Simulation summary

## crednerite (MnCuO2), +5.4% shear strain between [001] and [010]
r²SCAN results
remark: not the ground state
maximum site-projected spin moment: 3.309 μ_B
expt.: MnCuO2 (C2/m): ordered moment 3.03 μB (for Mn, roughly, at 4 K, by neutron diffraction, on a powder)

## monoclinic CoCaSi2O6 (C2/c), +2% uniaxial strain along [010]
r²SCAN results
maximum site-projected spin moment: 2.709 μ_B
strain energy Es: 1.571 meV per atom
uniaxial stress σ (positive in tension): 2.549 GPa
expt.: unstrained CoCaSi2O6 (C2/c): ordered moment 3.3 μB (for Co, neutron powder diffraction)

## orthorhombic SnAlFe2La2 (Pnma)
PBE results
maximum site-projected spin moment: 1.970 μ_B

## trigonal SnCu2F6 (P-31m)
PBEsol results
maximum site-projected spin moment: 0.000 μ_B